{"compound": "tetragonal Cd6YLa", "space_group": "P4/mmm", "method": "vdW-DF2", "average volume per atom [Å³ per atom]": 26.5}
{"compound": "tetragonal Rh4ZrSc5", "space_group": "P4/mmm", "method": "DFT-PBEsol", "average volume per atom [Å³ per atom]": 17.4}
{"compound": "triclinic Ca10N4Se3S", "space_group": "P1", "method": "r2SCAN+D4", "average volume per atom [Å³ per atom]": 21.3}
{"compound": "Ag3Cu4", "space_group": "R-3m", "method": "EAM (force field)", "average volume per atom [Å³ per atom]": 14.3}
{"compound": "orthorhombic RhTa3Zr5", "space_group": "Imm2", "method": "DFT-r2SCAN", "average volume per atom [Å³ per atom]": 19.9}
{"compound": "monoclinic Ga2Ag3Sr", "space_group": "C2/m", "method": "DFT-PBEsol", "average volume per atom [Å³ per atom]": 20.7}
{"compound": "orthorhombic In2Pd2RuMg3Ge", "space_group": "Amm2", "method": "DFT-PBEsol", "average volume per atom [Å³ per atom]": 17.4}
{"compound": "monoclinic Ni6AuPd5Co2", "space_group": "C2", "method": "EAM (force field)", "average volume per atom [Å³ per atom]": 13.0}
{"compound": "SiSn", "space_group": "P-3m1", "method": "DFT-HSE06", "average volume per atom [Å³ per atom]": 27.0}
{"compound": "rhombohedral MoSiC2", "space_group": "R3m", "method": "PET-MAD-S 1.6 (machine-learned potential)", "average volume per atom [Å³ per atom]": 11.5}
{"compound": "Zr2TiGeO8", "space_group": "Cmmm", "method": "MACE-MPA-0 (machine-learned potential)", "average volume per atom [Å³ per atom]": 11.8}
{"compound": "SrCdNi6O8", "space_group": "Pm-3", "method": "DFT-PBEsol", "average volume per atom [Å³ per atom]": 10.1}
{"compound": "tetragonal Al2RhNb", "space_group": "P4/mmm", "method": "DFT-PBEsol", "average volume per atom [Å³ per atom]": 14.7}
{"compound": "geikielite (magnesium metatitanate)", "space_group": "R-3", "method": "Hartree-Fock", "average volume per atom [Å³ per atom]": 10.2, "expt.": "volume 10.26 Å³/atom (diffraction)"}
{"compound": "Ca4Fe4P4CN3", "space_group": "I4mm", "method": "DFT-r2SCAN", "average volume per atom [Å³ per atom]": 13.5}
{"compound": "tetragonal GaMg4Ba5", "space_group": "P4/mmm", "method": "PET-OMAD-S (machine-learned potential)", "average volume per atom [Å³ per atom]": 37.5}
{"compound": "Zr5Ru", "space_group": "C2/m", "method": "PET-OMat-S (machine-learned potential)", "average volume per atom [Å³ per atom]": 21.2}
{"compound": "perovskite bismuth indate", "space_group": "Pna21", "method": "DFT-r2SCAN", "average volume per atom [Å³ per atom]": 14.2, "expt.": "volume 13.99 Å³/atom (diffraction)"}
{"compound": "monoclinic Au5Ni3Co2Fe2", "space_group": "Cm", "method": "EAM (force field)", "average volume per atom [Å³ per atom]": 13.6}
{"compound": "Y2P2TeSe", "space_group": "P-1", "method": "DFT-PBEsol", "average volume per atom [Å³ per atom]": 21.8}
{"compound": "orthorhombic NiPuC2", "space_group": "Amm2", "method": "DFT-PBEsol", "average volume per atom [Å³ per atom]": 12.0}
{"compound": "monoclinic PaCs2F7", "space_group": "C2/c", "method": "DFT-HSE06", "average volume per atom [Å³ per atom]": 19.0, "expt.": "volume 18.07 Å³/atom (100 K, diffraction)"}
{"compound": "hexagonal LaH2F", "space_group": "P63mc", "method": "PET-MAD-S 1.6 (machine-learned potential)", "average volume per atom [Å³ per atom]": 12.6}
{"compound": "cotunnite-type manganese difluoride", "space_group": "Pnma", "method": "DFT-HSE06", "remark": "not the ground state", "average volume per atom [Å³ per atom]": 11.3, "expt.": "MnF2 (P42/mnm): volume 13.10 Å³/atom (diffraction)"}